Computed values

formula  space group  system  method  remark  result  measured
Cu2CeTl2Se4  C2/m, monoclinic  -  HSE06  -  calculated electronic band gap 1.25 eV  -
ferric molybdate  Pbcn, orthorhombic  -  r2SCAN+U  -  frequency of the lowest Γ-point optical mode 17 cm-1  -
AgHg2InTe4  I-42m  temperature: 300  Boltzmann equation in the hybrid HSE06  -  orientationally averaged κph at T = 300 K from the BTE with HSE06 force constants 1.32 W/m-K; lattice thermal conductivity along the least conductive direction at 300 K (BTE, HSE06) 1.24 W/m-K; ratio of maximum to minimum directional lattice thermal conductivity at 300 K from the Boltzmann transport equation with HSE06 1.10; phonon ⟨Γ/ω⟩ at 300 K (HSE06, BTE) 6.00 %; coherence fraction κC/κL at 300 K (HSE06, BTE) 6.00 %  -
WHfLi2O6  R3, rhombohedral  -  r2SCAN  -  mean atomic volume 10.6 Å³/atom  -
CuMg4La  P-62m, hexagonal  -  r2SCAN  -  density ρ 3.58 g/cm³; energy above the convex hull of competing phases 11 meV/atom; cohesive energy of the solid 2.57 eV atom⁻¹; DOS at the Fermi level 0.63 per eV per atom  -
CrMn2O4  C2/c, monoclinic  -  r2SCAN  -  mean atomic volume 10.8 Å³/atom  -
Sn2InNa  P2_12_12_1, orthorhombic  temperature: 300, carriers: holes, doping: 19  phonons at Γ and the response to a field (r2SCAN+rVV10)  -  relative permittivity εr (static, AMSET input) 26.4; effective PO phonon energy ħω_PO 11 meV  -
ScAgSe2  P-3m1, trigonal  -  r2SCAN  -  λ (r2SCAN, electron doping of 0.1 e/atom) 0.31; logarithmic average phonon frequency ω_log at a doping of 0.1 electrons per atom in r2SCAN 14.4 meV; Tc (anisotropic, r2SCAN, 0.1 e⁻/atom doping) 0.1 K; r2SCAN superconducting transition temperature at a doping of 0.1 electrons per atom 0.1 K  -
Al6C3N2  R-3m, rhombohedral  -  r2SCAN+rVV10  -  mean atomic volume 11.2 Å³/atom  volume 11.08 Å³/atom (diffraction)
Au3Ag5S4  P1, triclinic  -  r2SCAN  -  bulk elastic modulus 30 GPa  -
Ti6O  P-31c, trigonal  -  isotropic Eliashberg theory in r2SCAN  -  superconducting transition temperature from isotropic Eliashberg theory 0.9 K  -
ZnPo  F-43m  -  HSE06  without spin-orbit coupling  calculated electronic band gap 0.42 eV  -
Zn5Y  P6/mmm, hexagonal  -  r2SCAN  -  density ρ 6.96 g/cm³; energy above the convex hull of competing phases -7 meV/atom; DOS at the Fermi level 0.29 per eV per atom  -
Na2LiAlF6  P21/c  (010) surface  r2SCAN+rVV10  -  γ_surf 0.74 J/m^2  -
Zr3Sb  I-4  -  r2SCAN  -  heat of formation -0.58 eV atom⁻¹  -
TaNa2RbO4  I-42m, tetragonal  -  HSE06  -  calculated electronic band gap 5.57 eV  -